We ran CHGNet 0.3.0 (machine-learned potential) on trigonal GaAlCu3NiHf2 in P3m1 (at 2.5 GPa) and found that its volume is 14.8 Å³ per atom.
We ran DFT (PBEsol) on 33R-carborundum (+1.2% biaxial strain in the (10-10) plane) and found that its volume is 10.6 Å³ per atom. As measured, unstrained SiC (P3m1) has a volume of 10.35 Å³/atom (diffraction).
We ran DFT (PBEsol) on tetragonal Fe2MnTa3 in P4/mmm and found that its volume is 13.9 Å³ per atom.
When wurtzite cadmium(II) selenide is calculated with SCAN+rVV10, the volume is 28.4 Å³ per atom. Experiment gives it a volume of 28.05 Å³/atom (diffraction).
When orthorhombic NiBaO2 in Cmcm (+2.4% biaxial strain in the (100) plane) is calculated with MACE-MPA-0 (machine-learned potential), the volume is 17.3 Å³ per atom. When unstrained NiBaO2 (Cmcm) is measured, the volume is 15.66 Å³/atom (diffraction).
When orthorhombic Nb3TaY2Ge4 in C222 is calculated with DFT (PBEsol), the volume is 19.0 Å³ per atom.
We ran DFT (PBEsol) on orthorhombic AlTi3Ag3Co in C222 and found that its volume is 15.4 Å³ per atom.
When MgSn3PbSe5 in Cm is calculated with HSE06 hybrid DFT, the volume is 26.6 Å³ per atom.
We ran r2SCAN meta-GGA on rhombohedral Co3AgRu3 in R3m (remark: doubtful) and found that its volume is 13.2 Å³ per atom.
When rhombohedral WSSe in R3m is calculated with GFN1-xTB (tight binding), the volume is 17.8 Å³ per atom.
When cubic SiCl4 (silicon(IV) chloride) in I-43m (at 1 GPa) is calculated with r2SCAN+D3(BJ), the volume is 28.6 Å³ per atom.
We ran r2SCAN+rVV10 on trigonal PtSn2Te6 in P-3m1 (-2.4% biaxial strain in the (10-10) plane) and found that its volume is 28.9 Å³ per atom.
We ran SG4 on tetragonal Al2HgNi3 in P4/mmm and found that its volume is 12.8 Å³ per atom.
We ran PET-MAD-S 1.6 (machine-learned potential) on tetragonal RuBaPF in P4/nmm (+1% uniaxial strain along [100]) and found that its volume is 19.6 Å³ per atom.
When Pt2Ni3Si4 in P3m1 is calculated with mBEEF, the volume is 13.6 Å³ per atom.
When cubic CoRhMnGe in F-43m (-2% uniaxial strain along [111]) is calculated with DFT-LDA, the volume is 12.0 Å³ per atom.